Calculated properties

trigonal Li3AcBi2 [P-3m1]
functional: DFT-PBEsol
c44: 27.38 GPa
Hill-averaged Poisson ratio: 0.218
longitudinal sound speed in the polycrystalline material: 3.163 km s⁻¹
polycrystalline shear wave velocity: 1.900 km s⁻¹
θD from the mean sound velocity: 213.7 K

hexagonal La3IrNi2Sn3 [P-62m]
functional: DFT-PBEsol
electronic density of states near the Fermi level (within about 0.2 eV): 0.458 states/eV per atom
G_VRH: 49.19 GPa
polycrystalline Young's modulus (Hill): 126.7 GPa
c11: 150.6 GPa
c12: 55.69 GPa
c13: 80.15 GPa

tetragonal Ti2Rh [I4/mmm], Hf incorporated on the Rh sublattice (HfRh), substituted fraction x = 1/9
functional: DFT-PBEsol
substitution energy: 2.86 eV

Mg2YBiO6 [R3], neutral Y-on-Mg antisite (site 1 of 2), 40-atom cell, from the pure elements
functional: optB86b-vdW
remark: doubtful: it includes the strain energy of another functional's geometry
ΔEf: -1.98 eV

orthorhombic perovskite MgTiO3 [Pnma]
functional: DFT (LDA)
remark: doubtful: it includes the strain energy of another functional's geometry
formation energy from the elements: -3.31 eV per atom
measured: MgTiO3 (geikielite, rhombohedral, R-3): formation enthalpy = -1573 kJ/mol, or -3.2601 eV/atom (298 K)

Mg2LaZn2, (100)-oriented film, around 9 Å in thickness, indices relative to the ordered structure's axes, outermost La exchanged for Ce
functional: HISS
remark: doubtful
workfunction: 3.38 eV

(10-10)-oriented trigonal NbTi2C3 surface [P-3m1], 8.0-Å-thick slab
functional: r²SCAN+SOC
electronic density of states near the Fermi level (within about 0.2 eV): 0.271 states/eV per atom

hexagonal Au3Ag2Bi3 [P63/mcm]
functional: HSEsol
electronic density of states near the Fermi level (within about 0.4 eV): 0.321 states/eV per atom

Mg2Rh6C [Fm-3m], (111) surface, 9.0 Å film
functional: vdW-DF2
remark: doubtful: it includes the strain energy of another functional's geometry
γ_surf: 1.39 J/m²

trigonal SrFeO6I [P312], neutral I self-interstitial (I_i), cell size N_atoms = 27
functional: DFT-PBEsol
remark: not the ground state
net μ_spin per cell: 14 Bohr magnetons
largest local magnetic moment (spin contribution): 3.772 Bohr magnetons

thortveitite-type Lu2Si2O7, Rh incorporated on the Si sublattice (RhSi), with 25% rhodium
functional: hybrid DFT (HSE06)
computed maximum gap around the Fermi energy: 2.523 eV
computed highest occupied to lowest unoccupied eigenvalue gap: 2.523 eV
net μ_spin per cell: 1 Bohr magnetons
largest local magnetic moment (spin contribution): 0.514 Bohr magnetons
measured: undoped Lu2Si2O7 (C2/m): optical gap = 7.15 eV (10 K, exciton peak in synchrotron VUV luminescence excitation)

hexagonal CuGe [P63/mmc]
functional: HSEsol+SOC
computed band gap: 0.00 eV

cubic BaSr3Pd [Pm-3m]
functional: WC
electronic density of states near the Fermi level (within about 0.4 eV): 0.869 states/eV per atom

(100)-oriented tetragonal AgZnPO4 surface [I-4], 7.7-Å-thick slab
functional: HSEsol
conduction band minimum below the vacuum level: 4.21 eV

triclinic Pd4Au2Ag [P1], neutral vacancy on the Au sublattice (VAu) (next to 3 Ag, 1 Au and 8 Pd), cell size N_atoms = 28
functional: DFT (r2SCAN)
electronic density of states near the Fermi level (within about 0.4 eV): 1.024 states/eV per atom

(100)-oriented monoclinic YFeF6 surface [C2/m], 10.5-Å-thick slab
functional: DFT-PBEsol
mean nearest-neighbour (NN) spacing: 1.939 Å
geometric slab thickness excluding atomic radii: 11.79 Å
minimum nearest-neighbour distance: 1.816 Å